Computed values

DFT (LDA) run on D019 SnMg₃, (0001) face, film thickness 5.1 Å finished: E_surf = 0.63 J/m^2
DFT-PBE run on silicon dioxide, (110) surface slab, ≈12-Å-thick layer finished: ionisation energy = 8.03 eV
PET-OMAD-S (machine-learned potential) run on MoHfAs₂ (Imm2), (010) face, film thickness 5.3 Å finished: E_surf = 2.15 J/m^2
HSE06@PBE run on HfSSe (C2/m), two-dimensional (2D) nanosheet, 2 ML finished: ionisation energy = 6.15 eV
DFT (LDA) run on YKS₂ (R-3m) finished: calculated widest gap in the density of states around E_F = 2.165 eV, calculated energy gap between occupied and unoccupied states = 2.165 eV; vs experimental value: YKS2 (R-3m): optical gap 4.01 eV (at room temperature, from photoluminescence excitation spectra, on an Eu-doped single crystal)
PET-OMAD-S (machine-learned potential) run on ZnSnPAs (R3m) finished: wavenumber of the lowest-lying optical phonon at the Brillouin zone centre (negative if imaginary) = 45.37 cm-1
r2SCAN+D3(BJ) run on TiAg₂BaS₄ (I222), neutral Ti monovacancy (V_Ti), 32-atom supercell, referenced to the pure elements (remark: doubtful: it includes the strain energy of another functional's geometry) finished: ΔE_f = 7.23 eV
MACE-MPA-0 (machine-learned potential) run on IrRu (P4/mmm), (110) face, film thickness 9.6 Å finished: E_surf = 2.88 J/m^2